First-principles data

Task: estimate the PBE result for In₄NAs₃ (R3m, no. 160) ((101̄0) biaxial strain, ε∥ = +2.4%, ε⊥ = 0).
Answer: theoretical energy gap 0.00 eV

Task: estimate the GFN1-xTB (tight binding) result for h-BN (P63/mmc) (+2% biaxial strain in the (0001) plane, other dimensions held).
Answer: theoretical minimum vertical band gap 3.194 eV
In the lab, BN (hexagonal (h-BN), P63/mmc) shows a smallest direct gap of 6.4 eV (film, 300 K, photocurrent spectroscopy).

Task: estimate the PBE result for BaGeF₆ (R3̄m, no. 166) (biaxial ε∥ = +2.4%, (0001) plane).
Answer: εzz (z normal to the (0001) plane) -1.180 %

Task: estimate the PBEsol result for Fe₃CoNi (Fmm2, no. 42) (biaxial ε∥ = -3.6%, (100) plane) (remark: doubtful).
Answer: mean density of states in a window of roughly ±0.2 eV centred on EF 0.972 states/eV per atom

Task: estimate the r2SCAN result for Hf₃N₂O₃ (Cmcm, no. 63).
Answer: atomic volume 13.8 A^3/atom

Q: What does PET-OMat-S (machine-learned potential) give for PtNi2CoAl2 (P4mm)?
A: The frequency of the lowest Γ-point optical mode (negative values denote imaginary frequencies) is 104.1 1/cm.

Q: What does optB88-vdW give for FeAs (F4̄3m, no. 216)?
A: The mean density of states in a window of roughly ±0.2 eV centred on EF is 0.872 states/eV per atom and the mean carrier speed at the Fermi energy is 3.299 10⁵ m/s.

Q: What does r2SCAN give for ordered LiCl₀.₅Br₀.₅ (P3m1, no. 156)?
A: The ΔEf is -1.94 eV per atom.

Q: What does HSE06 give for a 2D sheet of H₂FeO₂ (biaxially strained in plane by +1%)?
A: The net magnetic moment μ is 0.80 Bohr magnetons per atom.

Task: estimate the r2SCAN result for FeB-type YPt (Pnma, no. 62) (-2.4% uniaxial strain parallel to [001]).
Answer: atomic volume 22.0 A^3/atom

Q: What does r²SCAN+D3(BJ) give for ordered SnTe₁.₅S₀.₅ (Cm, no. 8) (biaxial ε∥ = +3%, (010) plane)?
A: The a-axis lattice constant is 27.59 Å, the b is 3.902 Å, the c is 7.164 Å, the density ρ is 5.794 g/cm³, the average distance from each atom to its closest neighbor is 2.802 Å and the shortest Te–neighbor distance in the first coordination shell is 2.909 Å.

Q: What does PBEsol give for ZrMnC (I4̄m2, no. 119)?
A: The mean density of states in a window of roughly ±0.2 eV centred on EF is 0.823 states/eV per atom, the DOS spin polarization near EF is 9.12 % and the max. atomic spin moment ms is 2.064 Bohr magnetons.

Task: estimate the LDA result for Eu₄Ag₃InAs₄ (P6̄m2, no. 187).
Answer: a-axis lattice constant 4.464 Å, c 15.38 Å, density ρ 8.424 g/cm³, average distance from each atom to its closest neighbor 2.769 Å, shortest As–neighbor distance in the first coordination shell 2.577 Å and maximum first-shell bond length around arsenic 2.581 Å

Q: What does PET-OMat-S (machine-learned potential) give for Ta₂O₅ (Pmmn, no. 59) (+1.5% uniaxial strain parallel to [001])?
A: The atomic volume is 14.3 A^3/atom.
Experiment gives unstrained Ta2O5 (Pmmm) a volume of 12.73 Å³/atom (diffraction).

Task: estimate the PET-OMAD-S (machine-learned potential) result for TiHfCN (P4/mmm) (remark: without LO-TO splitting).
Answer: highest phonon wavenumber at q = 0 (without LO–TO splitting) 667 1/cm

Q: What does PBE give for La₂MoN₂O₂ (P6̄m2, no. 187) (P = 5 GPa) (remark: doubtful)?
A: The DOS spin polarization near EF is -30.29 %.

Task: estimate the PET-MAD-S 1.6 (machine-learned potential) result for B2 AuCd (Pm-3m) (+0.8% biaxial strain in the (001) plane).
Answer: strain energy -0.048 meV/atom and avg. in-plane stress (+ = tension) 0.021 GPa

Q: What does r²SCANh give for MgTiO3 (P4mm)?
A: The theoretical energy gap is 4.36 eV.
Measurements on MgTiO3 (geikielite, R-3) find a band gap of 3.7 eV.

Task: estimate the PBEsol result for LaScHf₂O₇ (C2, no. 5) (in the YScHf₂O₇ lattice).
Answer: average distance from each atom to its closest neighbor 1.995 Å and mean bond length between the La site and its 6 nearest neighbours 2.370 Å

Task: estimate the PBEsol result for TaNb3Se8 (Cmmm).
Answer: frequency of the lowest Γ-point optical mode (negative values denote imaginary frequencies) 12.75 1/cm

Q: What does PBEsol give for ScIn₂GaO₆ (R3, no. 146)?
A: The a-axis lattice constant is 5.341 Å, the c is 14.15 Å, the density ρ is 6.274 g/cm³ and the average distance from each atom to its closest neighbor is 2.041 Å.

Q: What does r²SCAN+D3(BJ) give for ZrNBr (Pmmn, no. 59) (biaxial ε∥ = +0.8%, (001) plane)?
A: The a-axis lattice constant is 3.639 Å, the b is 4.137 Å, the c is 8.640 Å, the density ρ is 4.726 g/cm³, the average distance from each atom to its closest neighbor is 2.355 Å and the shortest Zr–neighbor distance in the first coordination shell is 2.152 Å.
Measurements on ZrNBr (Pmmn) find a = 4.116, b = 3.581, c = 8.701 Å (on the paper's own axes).

Q: What does PBE give for Fe₆Co₆PtNi (P4mm, no. 99)?
A: The a-axis lattice constant is 2.853 Å, the c is 20.29 Å, the density ρ is 9.477 g/cm³, the average distance from each atom to its closest neighbor is 2.455 Å, the shortest Ni–neighbor distance in the first coordination shell is 2.467 Å and the maximum first-shell bond length around nickel is 2.475 Å.

Q: What does PET-MAD-S 1.6 (machine-learned potential) give for Tl₄V₂O₇ (P3̄m1, no. 164) (-1% uniaxial strain parallel to [11̄00])?
A: The strain energy is 0.160 meV/atom and the longitudinal stress in uniaxial tension (+) or compression (−) is -0.312 GPa.